{"compound": "rock-salt AgCl", "method": "GFN1-xTB (tight binding)", "volume per atom [Å³ per atom]": 21.7, "experiment": "volume 21.33 Å³/atom (diffraction)"}